Simulation summary

| Compound | Symmetry | Case | Functional | Remark | Result | observed |
|---|---|---|---|---|---|---|
| PbLaO2Cl | Cmcm | - | r2SCANh | - | formation energy -2.57 eV/atom | - |
| TiCoAs | Pnma | - | r2SCAN | - | computed band gap 0.00 eV | - |
| LiCr2RuO6 | R3 | - | r2SCAN | the magnetic order is undecided | net magnetic moment 0.00 μB/atom | - |
| TiV2S3 | P63/mmc | - | PBE | - | density 4.90 g/cm³; energy above competing phases 85 meV/atom; cohesive energy 5.27 eV/atom; states at Fermi level 0.77 per eV per atom | - |
| CaP4 | P21/c | - | r2SCAN | - | volume 23.2 Å³/atom | - |
| YFe3Co2 | Cmmm | - | r2SCAN | - | volume 14.4 Å³/atom | - |
| TlAgS | Pnma | - | HSE06 | - | computed least direct gap 1.08 eV | - |
| K2TaO3F | I4mm | - | r2SCAN+rVV10 | - | net magnetic moment 0.00 μB/atom | - |
| cubic lithium cesium molybdate | - | - | r2SCAN0 | - | volume 22.0 Å³/atom | - |
| Co2Ge (dicobalt germanide) | Pnma | - | PBE | - | net magnetic moment 0.42 μB/atom | - |
| NaHS | P213 | - | HSE06 | - | computed least direct gap 4.54 eV | - |
| cubic lithium antimonide | - | - | diffusion Monte Carlo on cohesion (with LDA's fixed nodes, against r2SCAN+rVV10) | - | correction by diffusion Monte Carlo to the cohesive energy -0.07 eV per atom | - |
| rock-salt chromium mononitride | Fm-3m | - | r2SCAN | - | largest atomic moment 2.33 μB; magnetisation 0.00 T; lead of parallel spins over the best other order -249 meV per magnetic atom | ordered moment = 2.4 μB (for Cr, in the orthorhombic phase below the Néel point, by neutron diffraction) |
| YHfCu2In | P42/mnm | - | r2SCAN | - | net magnetic moment 0.00 μB/atom | - |
| Cs2PtI6 (cesium hexaiodoplatinate) | Fm-3m | - | PBE | - | density 4.98 g/cm³; energy above competing phases -49 meV/atom; cohesive energy 2.48 eV/atom | - |
| AgI | F-43m | - | HSE06 | - | computed least direct gap 2.50 eV | band gap = 2.8 eV (zincblende) |
| Li3CoO3 | P1 | - | HSE06 | - | computed band gap 4.09 eV | - |
| Li8Cr2O9 | P-1 | - | r2SCAN | - | computed least direct gap 0.52 eV | - |
| K2PtCl4 (potassium tetrachloroplatinate(II)) | P4/mmm | - | HSE06 | - | computed least direct gap 3.38 eV | - |
| ThP2O7 (thorium pyrophosphate) | C2/c | - | DD-r2SCANH with spin-orbit coupling | - | computed band gap 9.80 eV | - |
| Sr4CoO4N | Cmcm | - | a learned potential, on a structure that the potential relaxed and DFT didn't | - | volume by a learned potential, on a structure that it relaxed and DFT didn't 15.71 Å³ per atom; formation energy by a learned potential, on a structure that it relaxed and DFT didn't -2.348 eV per atom; energy above rivals by a learned potential, on a structure that it relaxed and DFT didn't 120 meV per atom | - |
| K5BiO4 | Cm | - | r2SCAN | - | net magnetic moment 0.00 μB/atom | - |
| GdCrO4 (gadolinium chromate(V)) | I41/amd | - | PBE | - | formation energy -2.61 eV/atom | - |
| LiAl(SO4)2 (lithium aluminum sulfate) | C2 | - | r2SCAN | - | volume 14.5 Å³/atom | - |
| Ba2HoTaO6 (barium holmium tantalate) | I4/m | - | r2SCAN | - | volume 15.0 Å³/atom | - |
| CsCl-type zirconium cobalt | - | - | PBE | - | computed band gap 0.00 eV | - |
| Li5OI3 | P4/mmm | - | PBE | - | density 3.81 g/cm³; cohesive energy 3.08 eV/atom | - |
| Sc2ClF5 | P2/m | - | r2SCAN+rVV10 | - | density 2.55 g/cm³; energy above competing phases 32 meV/atom; cohesive energy 5.73 eV/atom | - |
| ZrTiCo2 | Fm-3m | - | r2SCAN | - | volume 15.0 Å³/atom | - |
| CrTa2O6 | P42/mnm | - | PBE | - | density 8.15 g/cm³; energy above competing phases 47 meV/atom; cohesive energy 6.87 eV/atom; states at Fermi level 0.29 per eV per atom | - |
| Ti3B2O | Cmmm | - | PBE | - | shear modulus 136 GPa; Young's modulus 337 GPa | - |
| BaFe2O4 (barium monoferrite) | Ama2 | transition: Néel | r2SCAN+U+rVV10 fit to orders | - | Curie-Weiss temperature by the fit to orders -1358 K; magnon bandwidth by the fit to orders 134 meV; magnon speed by the fit to orders 41.9 km/s | - |